crystal  space group  system  measured  method  remark  result
FeCoNi  Imm2  (010) surface, 5.2 Å film  -  DFT-LDA  doubtful  DOS near EF (about ±0.2 eV) 1.328 states/eV per atom
Ag₂SrSi₂  #139  As incorporated on the Si sublattice, 1 out of 10  -  DFT (PBE)  -  DOS near EF (about ±0.4 eV) 0.297 states/eV per atom
ZnMgCl₄  #10  neutral Cl vacancy (next to 1 Mg and 2 Zn), supercell of 24 atoms  -  PBE+D3(BJ)  -  average outward movement of the atoms coordinating the defect site -0.099 Å; largest host-atom relaxation distance 0.682 Å
Ga₈CoY₂  #123  In incorporated on the Ga sublattice (site 3 of 3), dopant: In, 6.25%  -  DFT-LDA  -  DOS near EF (about ±0.4 eV) 0.325 states/eV per atom
HfSeS  P3m1  Al substituting for Hf (site 1 of 2), 1 in 8  -  PBE+D3(BJ)  -  energy of substitution 2.8 eV
tetragonal GeS2  I-42d  -  GeS2 (P21/c): formation enthalpy -125 kJ/mol (at 298 K, by fluorine bomb calorimetry)  DFT (PBEsol)  -  ΔEf -0.3 eV/atom
Pt₅NiFe₂  #139  -  -  DFT (PBEsol)  -  ΔEf -0.2 eV/atom
zircon-type ScPO₄  #141  (110) face, 4.7 Å slab  -  RPBE  doubtful: it includes the strain energy of another functional's geometry  surface energy γ 0.6 J/m2
SrSnS3  Pnma  (010) surface, 5.8 Å film  -  DFT (PBEsol)  -  average nearest-neighbor distance 2.523 Å; separation of the film's two opposite outermost atomic planes 6.545 Å; minimum nearest-neighbour distance 2.341 Å
Sn₂TiSe₆  #164  In incorporated on the Sn sublattice, 1 out of 8  -  PBE+D3(BJ)  -  energy of substitution 0.3 eV
Al₅GaPAs₅  #6  neutral Ga on the Al site (site 1 of 5), 24-site supercell, all Δμ = 0 relative to the elemental phases  -  PET-MAD-S 1.6 (machine-learned potential)  -  defect formation energy 0.4 eV
P-AlTi₃C  -  neutral Al vacancy, supercell of 35 atoms  -  DFT (PBEsol)  -  average outward movement of the atoms coordinating the defect site 0.038 Å; largest host-atom relaxation distance 0.071 Å
rock-salt ScN  -  (110) face, 7.9 Å slab  -  DFT (PBEsol)  -  DOS near EF (about ±0.2 eV) 0.123 states/eV per atom
Ni₂Pd  #164  -  -  DFT (PBEsol)  doubtful  DOS near EF (about ±0.4 eV) 1.499 states/eV per atom
TiSi₂TaC₄  #156  Pb incorporated on the Ti sublattice, 1 out of 4  -  DFT (PBE)  -  unit-cell parameter a 3.233 Å; lattice constant c 11.00 Å; ⟨dNN⟩ (dopant site, 4-fold coordination) 2.238 Å; relative change in volume per atom 2.195 %
Mo₃W₄N₇  #187  -  -  r2SCAN meta-GGA  -  unit-cell parameter a 2.862 Å; lattice constant c 20.17 Å
SnSiO₄  #7  (010) face, 10.7 Å slab  -  LAK  -  E_vac − E_CBM 5.0 eV
ZrHfS₂Se₂  #164  Te incorporated on the S sublattice, 1 out of 8  -  PBE+D3(BJ)  -  unit-cell parameter a 3.686 Å; lattice constant c 12.03 Å; ⟨dNN⟩ (dopant site, 3-fold coordination) 2.873 Å; relative change in volume per atom 2.814 %
NiPtTi₂Si₂  #26  neutral Si vacancy (site 2 of 2), supercell of 24 atoms  -  DFT (PBE)  -  average outward movement of the atoms coordinating the defect site -0.061 Å; largest host-atom relaxation distance 0.171 Å
SnSi₃C₄  #215  -  -  DFT (PBEsol)  -  directional harmonic mean hole mass ⟨1/mh*⟩⁻¹ 0.592 m₀; shear modulus (VRH average) 147.7 GPa; E_Hill 354.2 GPa; largest normal-mode wavenumber at the simulation cell's Brillouin-zone center 781.9 cm⁻¹; excess enthalpy over a mechanical mixture of F-43m SiC and F-43m SnC 87.70 meV per atom; νH 0.199
CrLi₃O₄  #31  F incorporated on the O sublattice (site 2 of 3), dopant: F, 12.5%  -  r²SCANh  -  calculated widest gap in the density of states around EF 1.493 eV; calculated electronic gap between occupied and empty levels 1.404 eV; net spin magnetic moment per cell 3 Bohr magnetons; maximum spin magnetic moment on a single atom 1.827 Bohr magnetons
TaPbSe2  P-6m2  (11-20) surface, 7.0 Å film  -  DFT (PBE)  -  surface energy γ 0.8 J/m2
HfSrTe₆  #38  free-standing 2D crystal, 1L nanosheet  -  LDA+SOC  -  DOS near EF (about ±0.2 eV) 0.370 states/eV per atom
PtSnTe₄  -  (110)-oriented film, parent-cubic {100} orientation, thickness of about 11 Å, with replacement of the outermost platinum by hafnium  -  r2SCAN meta-GGA  -  calculated electronic band gap 0.4 eV